Task: estimate the r2SCAN meta-GGA result for NiCu2Au (P4/mmm).
Answer: formation energy 0.03 eV per atom

Task: estimate the r2SCAN meta-GGA result for Rb2P3 (Fddd).
Answer: formation energy -0.57 eV per atom

Q: What does GGA-PBEsol give for ThCr2Si2-type BaRh2As2?
A: The formation energy is -0.85 eV per atom.

Q: What does r2SCAN meta-GGA give for LiAu2 (I4/mmm)?
A: The formation energy is -0.36 eV per atom.

Q: What does r2SCAN meta-GGA give for BaTlH (Cmcm)?
A: The formation energy is -0.49 eV per atom.

Q: What does r2SCAN+rVV10 give for marcasite-type RuTe2 (Pnnm)?
A: The formation energy is -0.41 eV per atom.
Experimentally, RuTe2 (Pa-3) has a formation enthalpy of -121.1 kJ/mol (powder, 298.15 K, Knudsen effusion mass spectrometry at 860-1030 K).

Q: What does GGA-PBEsol give for SrCu2Zn (R-3m)?
A: The formation energy is -0.13 eV per atom.

Q: What does r2SCAN+rVV10 give for RbNaZnTe2 (C2/m)?
A: The formation energy is -0.90 eV per atom.